Calculated properties

| Crystal | Symmetry | System | Theory | Mean atomic volume [Å³ per atom] | observed |
|---|---|---|---|---|---|
| β1-PdZn | - | - | PET-OMAD-S (machine-learned potential) | 14 | volume = 14.06 Å³/atom (diffraction) |
| CdCl2-type CdBr2 | R-3m | +4.5% uniaxial strain along [11-20] | PBE+D3(BJ) | 30 | - |
| MoAg₂ | Immm, No. 71 | - | DFT-PBEsol | 16 | - |
| half-Heusler ScPtSb | F4̄3m, No. 216 | - | DFT-PBEsol | 21 | - |
| AlCu | P3m1, No. 156 | - | DFT-PBEsol | 13 | AlCu (C2/m): volume = 14.03 Å³/atom (diffraction) |
| LiNbO3-type LiOsO₃ | R3c, No. 161 | - | DFT-PBE | 10 | - |
| Tc | Fm-3m | - | PET-OMAD-S (machine-learned potential) | 14 | Tc (P63/mmc): volume = 14.30 Å³/atom (diffraction) |
| orthorhombic SiS₂ | - | - | r2SCAN+rVV10 | 24 | volume = 24.65 Å³/atom (diffraction) |
| AlB2-type ZrB₂ | P6/mmm, No. 191 | under biaxial strain of -0.5% in the (101̄0) plane | DFT-PBEsol | 10 | unstrained ZrB2 (P6/mmm): volume = 10.18 Å³/atom (diffraction) |
| LiBSiO₄ | I4̄, No. 82 | under biaxial strain of -0.8% in the (001) plane | DFT-PBEsol | 9 | unstrained LiBSiO4 (I-4): volume = 9.29 Å³/atom (diffraction) |
| Na₂O | Fm3̄m, No. 225 | external pressure of 2.5 GPa | DFT-PBEsol | 13 | Na2O (Fm-3m) at ambient pressure: volume = 14.25 Å³/atom (diffraction) |
| B2 TiRu | Pm-3m | - | DFT-PBE | 15 | volume = 14.47 Å³/atom (diffraction) |